PBEsol gives Ga4P3As [Amm2] (+2.25% uniaxial strain along [100]) a lowest optical phonon frequency at Γ (imaginary shown as negative) of 67.06 cm-1.
PBE gives rutile GeO2 [P42/mnm] a lowest optical phonon frequency at Γ (imaginary shown as negative) of 151.7 cm-1.
PBEsol predicts that ZrLi2N2 [#164] (-1.5% uniaxial strain parallel to [11-20]) has a lowest optical phonon frequency at Γ (imaginary shown as negative) of 209.5 cm-1 and a relative permittivity εr (electronic contribution, averaged over directions) of 7.752.
PET-MAD-S 1.6 (machine-learned potential) predicts that ordered W0.5Mo0.5S3 [#123] has a lowest optical phonon frequency at Γ (imaginary shown as negative) of -31.39 cm-1.
rev-vdW-DF2 gives rhombohedral BN a lowest optical phonon frequency at Γ (imaginary shown as negative) of 741.0 cm-1.
PBEsol gives Zn3SSeTe [#156] a lowest optical phonon frequency at Γ (imaginary shown as negative) of 30.10 cm-1.
PBEsol predicts that CuPt-ordered Ga0.5Al0.5As [#160] has a lowest optical phonon frequency at Γ (imaginary shown as negative) of 62.66 cm-1.
r²SCAN predicts that BaPb2P2 [P-3m1] has a lowest optical phonon frequency at Γ (imaginary shown as negative) of 40.92 cm-1.
GFN1-xTB (tight binding) predicts that zinc-blende Si0.5Ge0.5 ((001) in-plane biaxial strain of -1.5%) has a lowest optical phonon frequency at Γ (imaginary shown as negative) of 340.8 cm-1.
PET-OMat-S (machine-learned potential) gives TiNiGeSi [Pm] a lowest optical phonon frequency at Γ (imaginary shown as negative) of 83.69 cm-1.
PET-MAD-S 1.6 (machine-learned potential) predicts that SrBF4I [#216] has a lowest optical phonon frequency at Γ (imaginary shown as negative) of 11.71 cm-1.
optB88-vdW predicts that cubic LaH2 has a lowest optical phonon frequency at Γ (imaginary shown as negative) of 790.8 cm-1.
r²SCAN predicts that HgCd2S3 [#119] (biaxially strained by +2% in the (001) plane, cell otherwise fixed) has a lowest optical phonon frequency at Γ (imaginary shown as negative) of 31.86 cm-1.
WC predicts that ordered Hg0.5Zn0.5Se0.5Te0.5 [#156] has a lowest optical phonon frequency at Γ (imaginary shown as negative) of 23.58 cm-1.
PBEsol gives LiKTe [#129] ((001) in-plane biaxial strain of +3%) a lowest optical phonon frequency at Γ (imaginary shown as negative) of 69.24 cm-1, a relative permittivity εr (electronic contribution, averaged over directions) of 4.565, a long-wavelength index of refraction (isotropic average) of 2.136 and a birefringence n∥ − n⊥ relative to the optic axis of -0.099.
PET-MAD-S 1.6 (machine-learned potential) predicts that Mo2Zr4ON [#164] has a lowest optical phonon frequency at Γ (imaginary shown as negative) of -83.48 cm-1.
PET-MAD-S 1.6 (machine-learned potential) predicts that Mo2AlAuO8 [#3] has a lowest optical phonon frequency at Γ (imaginary shown as negative) of 69.81 cm-1.
EAM (force field) gives FePd3 [#12] a lowest optical phonon frequency at Γ (imaginary shown as negative) of 96.14 cm-1.
rev-vdW-DF2 gives 1T-NbSe2 [#164] (biaxially strained by -3% in the (0001) plane, cell otherwise fixed) a lowest optical phonon frequency at Γ (imaginary shown as negative) of 148.0 cm-1.
PBE predicts that SrTiO3 [R3m] (+2.25% biaxial strain in the (11-20) plane, other dimensions held) (remark: doubtful: the cells may differ in a second way, such as a distortion that only some of them made, so their differences needn't come from the stated change) has a lowest optical phonon frequency at Γ (imaginary shown as negative) of 90.17 cm-1, a relative permittivity εr (electronic contribution, averaged over directions) of 5.521 and a long-wavelength index of refraction (isotropic average) of 2.350. In the lab, unstrained SrTiO3 (cubic perovskite, Pm-3m) shows an electronic permittivity of 5.1 (single crystal, ellipsometry) and a refractive index of 2.38 (single crystal, n0).
PBEsol predicts that an atomically thin sheet of SnSe2 has a lowest optical phonon frequency at Γ (imaginary shown as negative) of 109.7 cm-1.
PBE gives TiSiO4 [#65] ((001) in-plane biaxial strain of -1%) (remark: doubtful) a lowest optical phonon frequency at Γ (imaginary shown as negative) of 76.60 cm-1 and a relative permittivity εr (electronic contribution, averaged over directions) of 5.713.
MACE-MPA-0 (machine-learned potential) predicts that BaPb2Zr3O9 [Amm2] has a lowest optical phonon frequency at Γ (imaginary shown as negative) of -35.67 cm-1.
MACE-MPA-0 (machine-learned potential) gives PdCs2I6 [#225] (+1% uniaxial strain parallel to [110]) a lowest optical phonon frequency at Γ (imaginary shown as negative) of 22.40 cm-1.